Simulation summary

monoclinic Bi2OS2 (C2/m) was studied in rVV10, where its ΔEf equals -0.76 eV/atom.

Within MS1, rhombohedral HfSHBr (R3m) (remark: doubtful: it includes the strain energy of another functional's geometry) is found to have a ΔEf of -1.25 eV/atom.

TaV2Ir3Rh3Co3 (P-1) was studied in GGA-PBEsol, where its ΔEf equals -0.40 eV/atom.

monoclinic AgBO2 (C2/c) was studied in DFT-LDA (remark: doubtful: it includes the strain energy of another functional's geometry), where its ΔEf equals -1.68 eV/atom.

monoclinic MgSbTe2Br (C2/m) was studied in GGA-PBEsol, where its ΔEf equals -0.65 eV/atom.

Within GGA-PBEsol, tetragonal Hf2Ti2BiSb (I4mm) is found to have a ΔEf of -0.38 eV/atom.

Within r²SCAN, Pb4SeS3 (Cmmm) is found to have a ΔEf of -0.67 eV/atom.

Within r2SCAN+D3(BJ), Y2AlN3 (C2/m) (remark: doubtful: it includes the strain energy of another functional's geometry) is found to have a ΔEf of -1.62 eV/atom.

Measurements on YTaO4 (P2/c) find a formation enthalpy of -2067 kJ/mol (M' monoclinic, powder, 298 K, oxide melt solution calorimetry with literature oxide enthalpies). Within HSE, M'-YTaO4 (P2/c) is found to have a ΔEf of -3.45 eV/atom.

Within SCAN, Ca4MgTe3S2 (Imm2) (remark: doubtful: it includes the strain energy of another functional's geometry) is found to have a ΔEf of -1.83 eV/atom.

CrIr5 (Cmmm) was studied in GGA-PBEsol, where its ΔEf equals -0.14 eV/atom.

HfNiRu5Zn (Amm2) was studied in GGA-PBEsol, where its ΔEf equals 0.01 eV/atom.

tetragonal Ni4Pt4Cu (I4/mmm) was studied in AM05 (remark: doubtful: it includes the strain energy of another functional's geometry), where its ΔEf equals -0.02 eV/atom.

Within HSE, hexagonal ZrCr6Ge6 (P6/mmm) (remark: doubtful: it includes the strain energy of another functional's geometry) is found to have a ΔEf of 0.24 eV/atom.

Within r2SCAN+SOC, Ag8Sn3 (C2/m) is found to have a ΔEf of 0.05 eV/atom.

Within MS-B86bl, monoclinic Mg11YCu (C2/m) (remark: doubtful: it includes the strain energy of another functional's geometry) is found to have a ΔEf of -0.03 eV/atom.

W2O3I4 (C2/m) was studied in r²SCAN (remark: doubtful: it includes the strain energy of another functional's geometry), where its ΔEf equals -1.25 eV/atom.

monoclinic Zr3PdNi3P4 (Pm) was studied in r²SCAN, where its ΔEf equals -1.06 eV/atom.

orthorhombic TiS3 (Cmcm) was studied in rVV10, where its ΔEf equals -1.13 eV/atom.

La2Ag3CuAl4 (P-4m2) was studied in optB88-vdW, where its ΔEf equals -0.40 eV/atom.

Within GGA-PBEsol, monoclinic Pd4AgO8 (C2/m) is found to have a ΔEf of -0.36 eV/atom.

monoclinic Al4NP3 (Cm) was studied in PBEsol+D3 (remark: doubtful: it includes the strain energy of another functional's geometry), where its ΔEf equals -0.65 eV/atom.

Within SCAN, tetragonal MgSnSb2 (I-42d) (remark: doubtful: it includes the strain energy of another functional's geometry) is found to have a ΔEf of -0.14 eV/atom.

Y2PtAl (P4/mmm) was studied in r²SCAN, where its ΔEf equals -0.88 eV/atom.